Superconducting temperature: calculated and measured

CsCl-type MgTl: calculated: anisotropic Eliashberg theory in PBEsol 1.7 K; isotropic Eliashberg theory in PBEsol 1.7 K | expt.: 2.75 K; 2.7 K (half of normal resistance lost)
A15 Mo3Re: calculated: anisotropic Eliashberg theory in PBEsol 7.8 K; isotropic Eliashberg theory in PBEsol 7.7 K | expt.: 15 K (A15)
La2Ni2In (P4/mbm): calculated: r2SCAN, by Allen and Dynes formula 2.9 K; r2SCAN, by McMillan's formula 2.8 K; r2SCAN meta-GGA 2.6 K | expt.: 0.89 K (on a single crystal)
rock-salt ScS: calculated: anisotropic Eliashberg theory in r2SCAN 9.2 K; r2SCAN meta-GGA 8.5 K; r2SCAN, by Allen and Dynes formula 9.2 K; isotropic Eliashberg theory in r2SCAN 8.5 K; r2SCAN, by McMillan's formula 8.8 K | expt.: 4.8 K (by specific heat, on a polycrystal)